Computed values

CaF2-type platinum dialuminide, -2.4% strain applied along the [001] axis by r2SCAN meta-GGA => volume per atom 17.1 Å³ per atom [experiment: unstrained PtAl2 (Fm-3m): volume = 17.20 Å³/atom (diffraction)]
double perovskite La2FeCoO6 (R-3, rhombohedral) by HISS => volume per atom 11.3 Å³ per atom
Cu2In2S3Te (C2, monoclinic) by HSE06 hybrid DFT => volume per atom 23.6 Å³ per atom
Sr2CuInO3S (P4/nmm), +1.6% biaxial strain in the (001) plane by SevenNet-0 (machine-learned potential) => volume per atom 17.0 Å³ per atom
CdZn4S2Te3 (R3m, rhombohedral), +0.8% (10-10) biaxial strain by GGA-PBEsol => volume per atom 25.7 Å³ per atom
PdPt2Se6 (R-3) by r2SCAN+rVV10 => volume per atom 20.5 Å³ per atom
ordered Cd0.6Zn0.4Te (I-4m2, tetragonal) by HSE06 hybrid DFT => volume per atom 32.7 Å³ per atom
Y2IrPdC (P4/mmm, tetragonal) by DFT-LDA => volume per atom 18.0 Å³ per atom
VTiSiC3 (P3m1, trigonal) by BEEF-vdW => volume per atom 11.8 Å³ per atom
MgGeAsP (I212121, orthorhombic) by r2SCAN-L => volume per atom 23.3 Å³ per atom
NbMn4Cd (F-43m, cubic) by DFT-LDA (remark: doubtful) => volume per atom 12.5 Å³ per atom
Ag2Al2Se3S (C2, monoclinic) by PET-OMAD-S (machine-learned potential) => volume per atom 23.1 Å³ per atom
La2RhGe (Amm2, orthorhombic) by r2SCAN meta-GGA => volume per atom 25.4 Å³ per atom
B3P2Sb (P3m1, trigonal), +0.75% (0001) biaxial strain by revTPSS => volume per atom 13.9 Å³ per atom
Li3PSSe3 (Cm) by GGA-PBEsol => volume per atom 21.5 Å³ per atom
In3Al2AsSb4 (R3m, rhombohedral), pressurized to 1 GPa by AM05 => volume per atom 30.7 Å³ per atom